Computed values

In3As2Sb (I-4m2) | GGA-PBEsol | C44: 31.75 GPa | ν (Hill average): 0.297 | theoretical Vickers hardness (H_v, empirical model): 3.663 GPa | polycrystalline longitudinal sound velocity: 3.852 km/s | transverse elastic wave velocity in the polycrystal: 2.068 km/s | Debye temperature from elastic constants: 221.1 K
Ta2CoCu (P4/mmm) | PET-OMat-S (machine-learned potential) | C44: 90.87 GPa | ν (Hill average): 0.401 | polycrystalline longitudinal sound velocity: 4.201 km/s | transverse elastic wave velocity in the polycrystal: 1.709 km/s | Debye temperature from elastic constants: 235.5 K
In2GaPSb2 (I-4m2) | GGA-PBEsol | C44: 34.19 GPa | ν (Hill average): 0.282 | theoretical Vickers hardness (H_v, empirical model): 4.013 GPa | polycrystalline longitudinal sound velocity: 4.023 km/s | transverse elastic wave velocity in the polycrystal: 2.216 km/s | Debye temperature from elastic constants: 238.4 K
Sr2TiMnO6 (P4/mmm) | PET-OMat-S (machine-learned potential) (remark: not the ground state) | C44: 104.8 GPa
D03 Cu3Al (Fm-3m) | r²SCAN | C44: 118.3 GPa | ν (Hill average): 0.370
NaLiSiH6 (F-43m) | PBEsol+D3(BJ) | C44: 23.69 GPa | ν (Hill average): 0.215 | polycrystalline longitudinal sound velocity: 7.377 km/s | transverse elastic wave velocity in the polycrystal: 4.446 km/s | Debye temperature from elastic constants: 703.0 K
NbIr3 (Pm-3m) | r2SCAN+rVV10 | C44: 273.9 GPa | ν (Hill average): 0.231 | polycrystalline longitudinal sound velocity: 5.878 km/s | transverse elastic wave velocity in the polycrystal: 3.478 km/s | Debye temperature from elastic constants: 468.2 K
Ti3Ta3Al2C4 (P-3m1) | PET-MAD-S 1.6 (machine-learned potential) | C44: 145.8 GPa | ν (Hill average): 0.192 | polycrystalline longitudinal sound velocity: 6.218 km/s | transverse elastic wave velocity in the polycrystal: 3.838 km/s | Debye temperature from elastic constants: 536.9 K
NiCuAl2 (P4/mmm) | PET-OMat-S (machine-learned potential) | C44: 99.98 GPa | ν (Hill average): 0.321 | polycrystalline longitudinal sound velocity: 6.026 km/s | transverse elastic wave velocity in the polycrystal: 3.092 km/s | Debye temperature from elastic constants: 443.4 K
CrMn2AlN (P4/mmm) | PET-OMat-S (machine-learned potential) | C44: 81.62 GPa | ν (Hill average): 0.278 | polycrystalline longitudinal sound velocity: 6.893 km/s | transverse elastic wave velocity in the polycrystal: 3.821 km/s | Debye temperature from elastic constants: 570.4 K
TiMoN2 (P3m1) | PET-OMat-S (machine-learned potential) | C44: 178.9 GPa
AsAlO3 (R3m) | SevenNet-l3i5+D3(BJ) (machine-learned potential) | C44: 37.21 GPa | ν (Hill average): 0.296 | polycrystalline longitudinal sound velocity: 6.585 km/s | transverse elastic wave velocity in the polycrystal: 3.547 km/s | Debye temperature from elastic constants: 525.4 K
B2 RuZr, at the lattice parameters of CuZr | GGA-PBEsol | C44: 69.85 GPa | ν (Hill average): 0.315 | polycrystalline longitudinal sound velocity: 5.800 km/s | transverse elastic wave velocity in the polycrystal: 3.017 km/s | Debye temperature from elastic constants: 392.9 K
TiSiO4 (P-3m1) | rigid-ion Morse (force field) | C44: 28.34 GPa | ν (Hill average): 0.351 | polycrystalline longitudinal sound velocity: 8.926 km/s | transverse elastic wave velocity in the polycrystal: 4.271 km/s | Debye temperature from elastic constants: 526.9 K
Fe (Fm-3m) | GGA-PBE (remark: doubtful) | C44: 241.9 GPa | ν (Hill average): 0.249 | polycrystalline longitudinal sound velocity: 7.545 km/s | transverse elastic wave velocity in the polycrystal: 4.361 km/s | Debye temperature from elastic constants: 664.0 K [measured: Fe (Im-3m): Poisson's ratio = 0.28 (welded), longitudinal speed of sound = 5.85 km/s (293 K, isotropic solid); Fe (phase not stated): transverse speed of sound = 3240 m/s, or 3.24 km/s (Armco iron (commercially pure)); Fe (α, Im-3m): Debye temperature = 460 K (calorimetric, specific heat)]
Ga2SeS (R3m) | PET-OMAD-S+D3(BJ) (machine-learned potential) | C44: 15.26 GPa
MnFe4Co2Ni3 (P4mm) | PET-OMat-S (machine-learned potential) | C44: 114.9 GPa | ν (Hill average): 0.276 | polycrystalline longitudinal sound velocity: 5.373 km/s | transverse elastic wave velocity in the polycrystal: 2.987 km/s | Debye temperature from elastic constants: 444.0 K
Al3NP2 (P3m1) | PET-OMat-S (machine-learned potential) | C44: 43.00 GPa | ν (Hill average): 0.294 | theoretical Vickers hardness (H_v, empirical model): 6.854 GPa | polycrystalline longitudinal sound velocity: 7.849 km/s | transverse elastic wave velocity in the polycrystal: 4.238 km/s | Debye temperature from elastic constants: 545.8 K
Hg3S2Se (I-4m2), at the lattice parameters of Cd3S2Se | GGA-PBEsol (remark: doubtful) | C44: 18.95 GPa | ν (Hill average): 0.409 | polycrystalline longitudinal sound velocity: 3.195 km/s | transverse elastic wave velocity in the polycrystal: 1.253 km/s | Debye temperature from elastic constants: 142.9 K
MoRuSi (F-43m), at the lattice parameters of MoCoSi | GGA-PBEsol | C44: 113.6 GPa | ν (Hill average): 0.393 | polycrystalline longitudinal sound velocity: 7.633 km/s | transverse elastic wave velocity in the polycrystal: 3.204 km/s | Debye temperature from elastic constants: 449.9 K
ScGaN2 (P3m1) | PET-OMAD-S (machine-learned potential) | C44: 55.21 GPa | ν (Hill average): 0.331 | polycrystalline longitudinal sound velocity: 7.094 km/s | transverse elastic wave velocity in the polycrystal: 3.564 km/s | Debye temperature from elastic constants: 509.2 K
Fe6PtGe (P4/mmm) | SevenNet-l3i5 (machine-learned potential) (remark: doubtful: it relaxed to a cell whose proportions differ from the given one's by over 8%) | C44: 46.61 GPa
La2MoO6 (P-31m) | PET-OMat-S (machine-learned potential) | C44: 55.61 GPa | ν (Hill average): 0.367 | polycrystalline longitudinal sound velocity: 5.817 km/s | transverse elastic wave velocity in the polycrystal: 2.669 km/s | Debye temperature from elastic constants: 364.0 K
Ni4SnSi (P-6m2) | SevenNet-l3i5 (machine-learned potential) | C44: 14.65 GPa
MgHg5Se3Te3 (P3m1) | PET-OMat-S (machine-learned potential) | C44: 11.00 GPa | ν (Hill average): 0.342 | polycrystalline longitudinal sound velocity: 2.791 km/s | transverse elastic wave velocity in the polycrystal: 1.369 km/s | Debye temperature from elastic constants: 142.3 K
MoSeTe (P-6m2) | PET-OMat-S+D3(BJ) (machine-learned potential) | C44: 21.52 GPa | ν (Hill average): 0.240
rock-salt titanium mononitride | GGA-PBE | C44: 166.9 GPa | ν (Hill average): 0.223 | polycrystalline longitudinal sound velocity: 9.956 km/s | transverse elastic wave velocity in the polycrystal: 5.947 km/s | Debye temperature from elastic constants: 922.8 K [measured: C44 = 163 GPa (cubic), Poisson's ratio = 0.25, longitudinal speed of sound = 9.4 km/s (Brillouin scattering), transverse speed of sound = 5.72 km/s (Brillouin scattering), Debye temperature = 636 K (B1, calorimetric, computed per mole of metal atoms, not per mole of all atoms, low-temperature specific heat)]
In2GaAlSb4 (P3m1) | GGA-PBEsol | C44: 18.92 GPa
NiCuAl (I4mm) | PET-OMat-S (machine-learned potential) | C44: 103.4 GPa | ν (Hill average): 0.377
Pt3Ir5Si4 (P3m1) | MACE-MPA-0 (machine-learned potential) | C44: 101.5 GPa | ν (Hill average): 0.353 | polycrystalline longitudinal sound velocity: 4.248 km/s | transverse elastic wave velocity in the polycrystal: 2.022 km/s | Debye temperature from elastic constants: 274.6 K
cadmoselite (cadmium(II) selenide) | Stillinger-Weber (force field) | C44: 28.94 GPa | ν (Hill average): 0.256 | polycrystalline longitudinal sound velocity: 4.074 km/s | transverse elastic wave velocity in the polycrystal: 2.335 km/s | Debye temperature from elastic constants: 255.3 K [measured: C44 = 13.2 GPa (at room temperature, on a single crystal), Poisson's ratio = 0.37, longitudinal speed of sound = 3.86 km/s (300 K), transverse speed of sound = 1.59 km/s, Debye temperature = 181 K]
RuAl2 (I4/mmm) | GGA-PBEsol | C44: 173.5 GPa | ν (Hill average): 0.213 | polycrystalline longitudinal sound velocity: 7.451 km/s | transverse elastic wave velocity in the polycrystal: 4.502 km/s | Debye temperature from elastic constants: 619.5 K [measured: RuAl2 (orthorhombic TiSi2 type, Fddd): Debye temperature = 520 K (ceramic, from elastic constants, ultrasonic pulse echo)]